{"formula": "Cu₂AlGaO₄", "sg": "P2/m, no. 10", "lab value": "CuAl0.5Ga0.5O2 (alloy, R-3m): band gap 2.84 eV (optical absorption)", "xc": "r2SCANh", "calculated band gap [eV]": 2.65}
{"formula": "V₆Cr₂Mo₃In", "sg": "Immm, no. 71", "xc": "HSE12s", "calculated band gap [eV]": 0.00}
{"formula": "Zn₂SeTe", "sg": "Cm, no. 8", "case": "(010) face, 10.4 Å slab", "lab value": "bulk ZnSe0.5Te0.5 (alloy, F-43m): band gap 2.12 eV", "xc": "HISS", "calculated band gap [eV]": 2.99}
{"formula": "HfTi3C2N2", "sg": "P4mm", "xc": "HISS", "calculated band gap [eV]": 0.00}
{"formula": "SrRuAgP", "sg": "P4/nmm, no. 129", "xc": "LDA", "calculated band gap [eV]": 0.00}
{"formula": "MoCo2", "sg": "P63/mmc", "xc": "HSE06", "calculated band gap [eV]": 0.00}
{"formula": "TaVN", "sg": "Cm", "xc": "r2SCAN", "calculated band gap [eV]": 0.00}
{"formula": "SbVO₄", "sg": "P2₁/c, no. 14", "case": "(001) face, 7.7 Å slab", "xc": "HISS", "remark": "not the ground state; doubtful", "calculated band gap [eV]": 1.87}
{"formula": "Cd3ZnS3Te", "sg": "Cm", "case": "(010) surface, 8.3 Å film", "xc": "LDA", "calculated band gap [eV]": 1.83}
{"formula": "CdZn₂S₂Se", "sg": "P6₃mc, no. 186", "case": "(101̄0) face, 3.4 Å slab", "xc": "HSEsol", "calculated band gap [eV]": 3.20}
{"formula": "vacancy-ordered double perovskite Rb2TiCl6", "sg": "Fm-3m", "xc": "r2SCAN", "calculated band gap [eV]": 2.48}
{"formula": "YbLu3O4Cl4", "sg": "Pm", "xc": "HSE06+D3(BJ)", "remark": "4f levels left out", "calculated band gap [eV]": 6.06}
{"formula": "In₄PAs₃", "sg": "Pmn2₁, no. 31", "case": "(110) face, 8.3 Å slab", "xc": "HSE06", "calculated band gap [eV]": 1.26}
{"formula": "Ti2Co", "sg": "I4/mmm", "lab value": "Ti2Co (Fd-3m): band gap 0 eV (a metal, no gap)", "xc": "PBEsol", "remark": "doubtful: it relaxed to a cell whose proportions differ from the given one's by over 8%", "calculated band gap [eV]": 0.00}
{"formula": "BaMoO4", "sg": "P21/m", "lab value": "BaMoO4 (scheelite, I41/a): optical gap 4.47 eV (powder, ball-milled 30 min at 850 rpm, crystallite size 27 nm, UV-Vis absorption)", "xc": "HISS+SOC", "calculated band gap [eV]": 6.53}
{"formula": "double perovskite Ba₂DySbO₆", "lab value": "band gap 4.52 eV (UV-Vis reflectance)", "xc": "r2SCAN", "calculated band gap [eV]": 0.00}
{"formula": "MgAl₂HfO₆", "sg": "R3, no. 146", "xc": "r2SCAN0", "calculated band gap [eV]": 8.22}
{"formula": "MgZn₃S₂Te₂", "sg": "Pm, no. 6", "xc": "evGW0@r2SCAN", "calculated band gap [eV]": 2.19}
{"formula": "MgZn₂S₂Se", "sg": "Imm2, no. 44", "case": "(100) face, 11.7 Å slab", "xc": "HSE06", "calculated band gap [eV]": 3.36}
{"formula": "Cu₂ZnIn₂S₅", "sg": "Cm, no. 8", "xc": "r2SCAN0", "calculated band gap [eV]": 2.06}
{"formula": "YScIrZn", "sg": "F4̄3m, no. 216", "case": "(110) face, 9.5 Å slab", "xc": "HSE06", "calculated band gap [eV]": 0.00}
{"formula": "YScCu₂", "sg": "P4/mmm, no. 123", "case": "(110) face, 9.4 Å slab", "xc": "r2SCAN+SOC", "calculated band gap [eV]": 0.00}
{"formula": "InSn₂Te₃", "sg": "P3̄m1, no. 164", "xc": "PBEsol", "calculated band gap [eV]": 0.00}
{"formula": "K₂LiBP₂", "sg": "C2/m, no. 12", "xc": "DD-r2SCANH", "calculated band gap [eV]": 3.00}